{"formula": "monoclinic vanadium trioxide", "xc": "r²SCANh", "calculated band gap [eV]": 1.4, "experimental value": "band gap 0.6 eV (at an unstated temperature)"}
{"formula": "Ni₃Zr₂", "sg": "Cmcm, no. 63", "xc": "DFT (r2SCAN)", "calculated band gap [eV]": 0.0}
{"formula": "Ag₂GeTeS₂", "sg": "Cmc2₁, no. 36", "xc": "hybrid DFT (HSE06)", "calculated band gap [eV]": 1.4}
{"formula": "YInTe3", "sg": "Cmc21", "xc": "hybrid DFT (HSE06)", "calculated band gap [eV]": 1.4}
{"formula": "ZnAg₂SiS₄", "sg": "Pc, no. 7", "xc": "DFT (r2SCAN)", "calculated band gap [eV]": 2.2, "experimental value": "optical gap 3.28 eV"}
{"formula": "ordered Cd₀.₂Zn₀.₈S", "sg": "Imm2, no. 44", "xc": "hybrid DFT (HSE06)", "calculated band gap [eV]": 3.0, "experimental value": "Cd0.2Zn0.8S (alloy, F-43m): band gap 3.25 eV (film, 190 nm, optical absorption)"}
{"formula": "Ta₃YO₉", "sg": "P2₁/m, no. 11", "xc": "GW (G0W0@HSE06)", "calculated band gap [eV]": 5.7}
{"formula": "sodium aluminium sulfate (NaAl(SO₄)₂)", "sg": "C2/m, no. 12", "xc": "hybrid DFT (HSE06)", "calculated band gap [eV]": 7.9}
{"formula": "Mn₄SrO₈", "sg": "C2/m, no. 12", "xc": "hybrid DFT (HSE06)", "calculated band gap [eV]": 2.7}
{"formula": "Mg2InSbN4", "sg": "Pmn21", "xc": "DFT (r2SCAN)", "calculated band gap [eV]": 1.5}
{"formula": "GaMgF₅", "sg": "C2/c, no. 15", "xc": "hybrid DFT (HSE06)", "calculated band gap [eV]": 8.2}
{"formula": "Ta₂TiO₆", "sg": "P4₂/mnm, no. 136", "xc": "DFT (r2SCAN)", "calculated band gap [eV]": 0.0}
{"formula": "Zn₄Si₂O₉H₂", "sg": "Imm2, no. 44", "xc": "DFT (r2SCAN)", "calculated band gap [eV]": 3.7}
{"formula": "MnZrO3", "sg": "R-3", "xc": "r²SCAN+U", "calculated band gap [eV]": 3.6}
{"formula": "Fe₄Ba₄O₁₁", "sg": "Amm2, no. 38", "xc": "hybrid DFT (HSE06)", "calculated band gap [eV]": 2.0}
{"formula": "zinc-blende magnesium telluride", "xc": "hybrid DFT (HSE06)", "calculated band gap [eV]": 3.3, "experimental value": "band gap 3.4 eV (zincblende, direct, low temperature)"}